First-principles data

Zn2SSe (P3m1), +0.75% uniaxial strain along [11-20] by PBE -> energy relative to the unstrained cell 0.264 meV/atom, uniaxial stress, positive in tension 0.581 GPa
GePbCSn (#156) by PBE -> density of states within about 0.2 eV of the Fermi level 0.501 states/eV per atom, mean Fermi velocity 6.608 10⁵ m/s
InScSTe2, sheet, -1% biaxial strain in its plane by LAK -> energy relative to the unstrained cell 2.521 meV/atom, mean in-plane stress, positive in tension -1.175 N/m
HfTiWN3 (P3m1) by LDA -> volume 10 Å³ per atom
Ba$_2$CuO$_2$Cl (#166), -1% biaxial strain in the (0001) plane by PET-OMat-S (machine-learned potential) -> energy relative to the unstrained cell 1.292 meV/atom, mean in-plane stress, positive in tension -0.801 GPa
ordered Cd$_{0.2}$Mg$_{0.8}$S$_{0.6}$Se$_{0.4}$ (#160) by r²SCAN -> electron effective mass 0.26 electron masses
GaScAl2O6 (R3) by AM05 -> hole mass (harmonic mean over directions) 1.633 m_e
TiMoAl$_4$ (#13) by BLYP -> density of states within about 0.4 eV of the Fermi level 0.690 states/eV per atom
PTeAsSe$_2$, 2D form, +3% uniaxial strain in its plane, at right angles to a shortest lattice vector by LAK (remark: doubtful: the gap is so narrow that the bands may be crossed or inverted) -> theoretical smallest direct gap 0.406 eV
GeSb$_2$S$_4$ (#119) by r2SCAN+rVV10 -> volume 23 Å³ per atom
nevskite (BiSe) (P-3m1), -2.4% biaxial strain in the (0001) plane by GFN1-xTB (tight binding) -> volume 26 Å³ per atom; vs measured: unstrained BiSe (Fm-3m): volume 26.87 Å³/atom (diffraction)
WNbS$_4$ (#187), -1% biaxial strain in the (0001) plane by PBE+D3(BJ) -> strain normal to the (0001) plane 0.198 %
ordered Sn$_{0.5}$Ge$_{0.5}$O, 2D form by LDA -> electron affinity 4.2 eV
zinc silicon nitride (ZnSiN$_2$) (#156), +2.4% biaxial strain in the (0001) plane by AM05 -> theoretical smallest direct gap 0.516 eV
Ni$_2$Cu$_3$Al$_3$ (#99), at 5 GPa by PBEsol -> change in volume -3.124 %
CuS (P42/mmc) by PBEsol+D3 -> volume 17 Å³ per atom; vs measured: CuS (P63/mmc): volume 17.01 Å³/atom (diffraction)
BaPb$_2$Sn$_3$O$_9$ (#123), +3% biaxial strain in the (001) plane by PBE -> electron effective mass 0.18 electron masses
Y2ZrO5 (Pnma), +3% uniaxial strain along [001], other dimensions held by PBEsol -> energy relative to the unstrained cell 7.053 meV/atom, uniaxial stress, positive in tension 5.596 GPa
Ta$_3$W$_2$C$_5$ (#166), +3% biaxial strain in the (0001) plane, other dimensions held by PBEsol (remark: doubtful) -> density of states within about 0.2 eV of the Fermi level 0.377 states/eV per atom
CsSn$_2$Cl$_5$ (#140), +2% biaxial strain in the (001) plane by PBE -> lattice constant a 8.393 Å, lattice constant c 15.35 Å, density 3.365 g/cm³, mean distance to the nearest neighbour 2.781 Å, shortest distance from Cs to its first shell of neighbours 3.705 Å, longest distance from Cs to its first shell of neighbours 3.836 Å; vs measured: unstrained CsSn2Cl5 (I4/mcm): a = 8.153, c = 14.882 Å (diffraction)
ordered Ge$_{0.5}$Si$_{2.5}$N$_4$ (#6), +1% biaxial strain in the (001) plane by HSE06@PBE -> theoretical smallest direct gap 5.670 eV
scandium aluminate (ScAlO$_3$) (#161) by MS2 -> theoretical smallest direct gap 5.391 eV
Ti2TaNbN4 (R3m), +1.6% biaxial strain in the (0001) plane by PET-OMAD-S (machine-learned potential) -> energy relative to the unstrained cell 5.276 meV/atom, mean in-plane stress, positive in tension 5.203 GPa
V$_2$Se$_5$ (#139) by PBE -> volume 35 Å³ per atom